We ran r²SCAN on Ga8RuU2 in P4/mmm and found that its net spin moment is 0.00 μ_B/atom.

In the lab, Mn2V2O7 (C2/m) shows a volume of 12.85 Å³/atom (diffraction). We ran r²SCAN on manganese(II) pyrovanadate (Mn<sub>2</sub>V<sub>2</sub>O<sub>7</sub>) in Fdd2 and found that its average volume per atom is 13.2 Å3/atom.

We ran r2SCAN+D4 on PHF<sub>2</sub> in P2<sub>1</sub>2<sub>1</sub>2<sub>1</sub> and found that its lattice energy U<sub>L</sub> is 42.4 kJ mol⁻¹.

When ZrB12 (Fm-3m) is measured, the density is 3.7 g/cm³ (UB12 type, theoretical, from lattice). We ran PBE on ZrB12 in Fm-3m and found that its density is 3.62 g/cm3, its formation energy with respect to competing phases is 15 meV atom⁻¹, its cohesive energy is 6.46 eV atom⁻¹ and its DOS at the Fermi level is 0.10 per eV per atom.

We ran r2SCAN linear response, Monte Carlo on Fe<sub>2</sub>CuS<sub>3</sub> in Cc and found that its Néel temperature from linear-response theory is 1027 K.

We ran r²SCAN on Zr<sub>4</sub>As<sub>3</sub> in I-43d and found that its formation energy is -1.18 eV atom⁻¹.

When Ca3Y2Hf3O12 in P1 is calculated with HSE06, the theoretical E<sub>gap</sub> is 6.08 eV.

When BiSCl in P63mc is calculated with r2SCAN+rVV10, the net spin moment is 0.00 μ_B/atom.

When Al<sub>4</sub>Sc<sub>4</sub>YGd in P-42<sub>1</sub>m is calculated with r²SCAN, the net spin moment is 0.00 μ_B/atom.

As measured, PbWO4 (I41/a) has a band gap of 4.7 eV (thermoluminescence and photocurrent). When lead(II) tungstate (PbWO<sub>4</sub>) in Cmc2<sub>1</sub> is calculated with HSE06, the theoretical E<sub>gap</sub> is 2.74 eV.

When GaNi<sub>3</sub>NaO<sub>5</sub> in R3m is calculated with r²SCAN (remark: the magnetic order is undecided), the site magnetic moment (max.) is 1.56 Bohr magnetons, the volume magnetization μ<sub>0M</sub> is 0.24 T, the abs(P(E<sub>F</sub>)) is 90 % and the lowest energy among non-FM spin configurations, referenced to FM is -73 meV per magnetic atom.

When Co<sub>2</sub>La<sub>9</sub>N<sub>9</sub> in I4/mmm is calculated with r²SCAN, the average volume per atom is 18.1 Å3/atom.

Measurements on VPt2 (Immm) find a volume of 14.39 Å³/atom (diffraction). When VPt2 in Cmcm is calculated with PBEsol, the average volume per atom is 14.2 Å3/atom.

When GaZnNiMn<sub>3</sub> in Amm2 is calculated with r²SCAN, the formation energy is -0.19 eV atom⁻¹.

We ran r²SCAN on IrAu3Zn4 in R3 and found that its density is 14.06 g/cm3, its formation energy with respect to competing phases is 43 meV atom⁻¹, its cohesive energy is 3.10 eV atom⁻¹ and its DOS at the Fermi level is 0.36 per eV per atom.

We ran PBE on KErTe2 in R-3m and found that its density is 5.39 g/cm3.

We ran r²SCAN on Be<sub>2</sub>OsC<sub>6</sub>N<sub>6</sub> in P-31m and found that its formation energy is 0.09 eV atom⁻¹.

When VFeF<sub>8</sub> in C2/m is calculated with r2SCAN+rVV10, the formation energy is -2.81 eV atom⁻¹.

When CuLaO2 (R-3m) is measured, the volume is 18.10 Å³/atom (diffraction). We ran PBE on 3R-CuLaO<sub>2</sub> and found that its average volume per atom is 18.4 Å3/atom.

When CoFeVO4 in Imma is calculated with r²SCAN, the average volume per atom is 10.5 Å3/atom.

When disodium hexabromoplatinate (Na<sub>2</sub>PtBr<sub>6</sub>) in P-31m is calculated with r²SCAN, the net spin moment is 0.00 μ_B/atom.

We ran r2SCAN+rVV10 on Cu<sub>3</sub>K<sub>2</sub>Cl<sub>2</sub>F<sub>6</sub> in R-3m and found that its formation energy is -1.95 eV atom⁻¹.

We ran r²SCAN on Ni<sub>2</sub>Rb<sub>3</sub>Cs<sub>4</sub>F<sub>11</sub> in I4/mmm and found that its net spin moment is 0.00 μ_B/atom.

We ran HSE06 on Sr2CmTaO6 in R3 and found that its theoretical E<sub>gap</sub> is 4.73 eV.